First-principles data

When a (11-20)-oriented surface of Cu3Ni [R-3m, No. 166] (5.0 Å thick) is calculated with r²SCAN (remark: doubtful), the work function φ is 4.4 eV.
When AuCdRbS2 [Pcca, No. 54] is calculated with r²SCAN, the a-axis lattice constant is 13.92 Å, the unit cell dimension b is 5.667 Å, the c lattice constant is 7.029 Å, the density is 5.500 g/cm³, the mean nearest-neighbor separation is 2.591 Å and the shortest interatomic distance is 2.315 Å. In experiments on AuCdRbS2 (Pcca), a = 13.93, b = 5.757, c = 6.742 Å (diffraction, on the paper's own axes).
We ran r2SCAN+SOC on the Hg_Al defect in AlCNbW [P-3m1, No. 164] (substitution level 1/8) and found that its electronic density of states near the Fermi level (within about 0.4 eV) is 0.401 states/eV per atom.
When the As_Ge defect in Au6GeMg [P4/mmm, No. 123] (substitution level 1/4) is calculated with r²SCAN, the average distance from the impurity site to the 12 nearest atoms is 2.953 Å and the change in average atomic volume is 0.032 %.